{"formula": "Mo3P4", "sg": "P6_3/mmc", "xc": "DFT-r2SCAN", "ΔEf [eV per atom]": -0.5}
{"formula": "PbW2O8", "sg": "P213", "xc": "DFT-r2SCAN", "ΔEf [eV per atom]": -1.8}
{"formula": "TiMnIr2", "sg": "Fm-3m", "xc": "DFT-r2SCAN", "ΔEf [eV per atom]": -0.8}
{"formula": "layered Li2MnO3", "xc": "r2SCAN+rVV10", "ΔEf [eV per atom]": -2.3, "experiment": "formation enthalpy -1230 kJ/mol, or -2.13 eV/atom (powder, quoted experimental value)"}
{"formula": "RuPtSn2", "sg": "P-3m1", "xc": "DFT-r2SCAN", "ΔEf [eV per atom]": -0.3}
{"formula": "YThBe2Si2", "sg": "P-3m1", "xc": "DFT-r2SCAN", "ΔEf [eV per atom]": -0.7}
{"formula": "Sc3ZrRh4SbTe3", "sg": "P-43m", "xc": "DFT-r2SCAN", "ΔEf [eV per atom]": -1.2}
{"formula": "CeMnSi", "sg": "P4/nmm", "xc": "DFT-r2SCAN", "ΔEf [eV per atom]": -0.6}
{"formula": "La2S3", "sg": "Ia-3", "xc": "r2SCAN+rVV10", "ΔEf [eV per atom]": -2.5, "experiment": "La2S3 (phase not stated): formation enthalpy -306.8 kcal/mol (298 K)"}
{"formula": "UMoO6", "sg": "C2/m", "xc": "r2SCAN+rVV10", "ΔEf [eV per atom]": -2.7, "experiment": "UMoO6 (P21/c): formation enthalpy -1972 kJ/mol (give or take 0.017, at 298 K, by scanning calorimetry of its decomposition)"}
{"formula": "K8Zn11GeS16", "sg": "C2", "xc": "DFT-r2SCAN", "ΔEf [eV per atom]": -1.1}
{"formula": "Ba6SrCuSn8O24", "sg": "Pmm2", "xc": "r2SCANh", "ΔEf [eV per atom]": -2.3}
{"formula": "SrNb2Se4", "sg": "Pbcn", "xc": "r2SCAN+rVV10", "ΔEf [eV per atom]": -1.4}
{"formula": "NaAl7ON7H", "sg": "C2/m", "xc": "DFT-r2SCAN", "ΔEf [eV per atom]": -1.6}
{"formula": "Zr24IrO47", "sg": "P1", "xc": "DFT-r2SCAN", "ΔEf [eV per atom]": -3.6}
{"formula": "In2Ga3AlAs6", "sg": "P2_1", "xc": "r2SCAN+rVV10", "ΔEf [eV per atom]": -0.4}